Calculated properties

Task: estimate the HSE06@PBE result for alpha-LiAlO2 (space group R-3m).
Answer: calculated band gap 8.32 eV

Task: estimate the PBEsol result for LaInScAlO₆ (space group I4̄).
Answer: calculated band gap 1.89 eV

Task: estimate the r2SCAN result for ordered Mg₀.₅Zn₀.₅S₀.₅Se₀.₅ (space group P3m1).
Answer: calculated band gap 2.33 eV

Q: What does RPBE give for ordered ZnSi₀.₅Ge₀.₅P₂ (space group Pc) (+2.4% biaxial strain in the (010) plane)?
A: The calculated band gap is 0.98 eV.

Task: estimate the PBEsol result for zinc-blende tin monocarbide (space group F4̄3m).
Answer: calculated band gap 0.92 eV

Experiment gives Si3N4 (P31c) an optical gap of 5.6 eV (powder, diffuse reflectance edge).
Q: What does revPBE+D3(BJ) give for alpha-trisilicon tetranitride?
A: The calculated band gap is 4.77 eV.

In experiments on unstrained TaGe2 (phase not stated), the band gap is 0 eV (metallic, no gap).
Task: estimate the PBEsol result for tantalum digermanide (TaGe₂) (space group I4/mmm) (+2% uniaxial strain along [100]).
Answer: calculated band gap 0.00 eV

Q: What does PBEsol give for MnFe₂Al (space group I4/mmm) (-1% biaxial strain in the (100) plane) (remark: doubtful: the gap is so narrow that the bands may be crossed or inverted)?
A: The calculated band gap is 0.02 eV.

Q: What does HSE06@PBE give for ordered W₀.₅Mo₀.₅Te₂ (space group P3̄m1) (+1% uniaxial strain along [0001])?
A: The calculated band gap is 1.13 eV.

Task: estimate the SCAN result for Nb₆CN₅ (space group P2/m).
Answer: calculated band gap 0.00 eV

Experimentally, In0.5Al0.5N (alloy, wurtzite, P63mc) has an optical gap of 2.56 eV (film, sputtered on sapphire, degenerate n-type 10^20-10^21 cm-3, Burstein-Moss shifted).
Q: What does PBEsol give for ordered In₀.₅Al₀.₅N (space group Cm)?
A: The calculated band gap is 1.20 eV.

Task: estimate the HSE06@PBE result for ordered In₀.₇₅Ga₀.₂₅Se₀.₅S₀.₅ (space group P3m1) (-1.5% biaxial strain in the (0001) plane).
Answer: calculated band gap 1.55 eV

Q: What does r2SCAN give for Y₃ScO₆ (space group R3)?
A: The calculated band gap is 5.18 eV.

Q: What does PBE give for YIn2AlO6 (space group R3)?
A: The calculated band gap is 2.40 eV.

Task: estimate the RPBE result for ordered TaAs₀.₅P₀.₅ (space group Imm2) (+1% uniaxial strain along [010], other dimensions held).
Answer: calculated band gap 0.00 eV

Task: estimate the rSCAN result for PbNi₃SnS₂ (space group R3̄m) (+2.4% biaxial strain in the (0001) plane, other dimensions held).
Answer: calculated band gap 0.00 eV

In experiments on SnSSe (alloy, P-3m1), the band gap is 1.59 eV (nanostructure, diffuse reflectance).
Task: estimate the LDA result for Janus SnSSe (space group P3m1).
Answer: calculated band gap 0.58 eV

Q: What does PBE give for SrAl₂Si₂ (space group P3̄m1)?
A: The calculated band gap is 0.00 eV.

Q: What does PBE give for ordered GeZr₀.₅Ti₀.₅O₃ (space group Pmm2)?
A: The calculated band gap is 1.69 eV.

Task: estimate the PBEsol result for MgHgZnTe₃ (space group P3m1) (-4.5% biaxial strain in the (0001) plane, other dimensions held).
Answer: calculated band gap 0.44 eV

Q: What does HSE06 give for In5GaN6 (space group P3m1) (+1% uniaxial strain along [0001], other dimensions held)?
A: The calculated band gap is 0.66 eV.

Q: What does HSE03 give for a 2D slab of ordered WS₀.₅Se₁.₅?
A: The calculated band gap is 1.91 eV.

When unstrained GeSe2 (P21/c) is measured, the band gap is 2.74 eV (at an unstated temperature).
Q: What does HSE06 give for cristobalite-like germanium(IV) selenide (space group I4̄2d) (-2.4% uniaxial strain along [100], other dimensions held)?
A: The calculated band gap is 2.03 eV.

Task: estimate the PBE result for Ru₂CoNiSi₈ (space group P4mm) (at 3 GPa).
Answer: calculated band gap 0.00 eV